First-principles data

[MACE-MPA-0 (machine-learned potential)] orthorhombic WVO₄ (Cmmm) (remark: doubtful: it relaxed to a cell whose proportions differ from the given one's by over 8%): frequency of the lowest Γ-point optical mode (negative values denote imaginary frequencies) = 134.4 cm-1
[SCAN] 3C-silver: volume per atom = 17.1 A^3/atom; vs experimental value: volume 17.06 Å³/atom (diffraction)
[AM05] monoclinic Fe₂GeS₂Se (Pc), -1.6% uniaxial deformation along [001]: electron effective mass m* = 1.16 m_0
[PBE+D3(BJ)] W3TaS4Se4 (P3m1): volume per atom = 18.9 A^3/atom